DFT results

compound	space group	case	method	remark	result	experimental value
C$_{14}$H$_{12}$Cl$_6$Si$_2$	P-1, no. 2	at 0.5 GPa	r²SCAN+D3(BJ)	doubtful	hole conductivity effective mass (directional harmonic mean) 4.806 mₑ	-
RbCrSe$_2$O$_8$	P-3, no. 147	spins up-up-down	PBEsol+U	-	net magnetization 0.08 Bohr magnetons per atom	-
AgAu$_2$Sn	Cmc2$_1$, no. 36	-	HSE06	-	enthalpy of formation -0.01 eV/atom	-
Cl	Cmce, no. 64	-	GLLB-SC	doubtful	hole conductivity effective mass (directional harmonic mean) 4.341 mₑ	-
NbIr$_2$Fe	Cmcm, no. 63	-	r2SCAN	-	net magnetization 0.40 Bohr magnetons per atom	-
KAuPSe$_3$	C2/m, no. 12	+2.4% uniaxial strain along [100]	HSE06	-	calculated smallest valence-to-conduction band gap at the same k-point 2.047 eV; total energy per atom referenced to zero strain 0.622 meV/atom; uniaxial normal stress (compression negative) 0.321 GPa	unstrained KAuPSe3 (C2/m): band gap = 1.93 eV (powder, 295 K, diffuse reflectance absorption edge)
AuPd$_3$	Cmmm, no. 65	-	PBEsol+DMFT	-	largest persistent d-electron local moment in the paramagnet 0.119 μB; largest equal-time local magnetic moment of any d shell 0.700 μB; quasiparticle mass enhancement 1.204	-
InGeP	P63mc	-4.5% biaxial strain in the (11-20) plane	PBEsol	doubtful	total energy per atom referenced to zero strain 13.11 meV/atom	-
Ti$_5$WMn$_4$	P4/mmm, no. 123	at 16 GPa	HSE06	-	calculated E$_{gap}$ 0.00 eV	-
V$_2$Nb$_2$S$_5$Se$_3$	Pm, no. 6	spins alternating (001) planes	rev-vdW-DF2	-	cell parameter a 5.767 Å; unit cell dimension b 3.320 Å; cell length c 11.95 Å; density 4.974 g/cc; mean nearest-neighbour distance 2.424 Å	-
CdZn4Se3Te2	Cm	-0.8% biaxial strain in the (001) plane	PBEsol	-	total energy per atom referenced to zero strain 0.815 meV/atom; average in-plane normal stress (+ tensile, − compressive) -0.644 GPa	-
1:2 ordered perovskite Ba$_3$MgTa$_2$O$_9$	-	-	AM05	-	electron band mass 0.69 mₑ	-
tetragonal WO$_3$	P4/nmm, no. 129	+6.75% shear strain between [100] and [001]	r2SCAN	doubtful	hole conductivity effective mass (directional harmonic mean) 1.616 mₑ	-
WSSe	Cm, no. 8	-	r²SCAN+D3(BJ)	-	enthalpy of formation -0.79 eV/atom	-
Ti2Ag5	I4/mmm	-	LDA	-	enthalpy of formation -0.05 eV/atom	-
Sn3Ge4Si3	Imm2	+1.5% biaxial strain in the (001) plane, other dimensions held	HSE06	-	calculated smallest valence-to-conduction band gap at the same k-point 0.562 eV; total energy per atom referenced to zero strain 6.116 meV/atom; average in-plane normal stress (+ tensile, − compressive) 2.238 GPa	-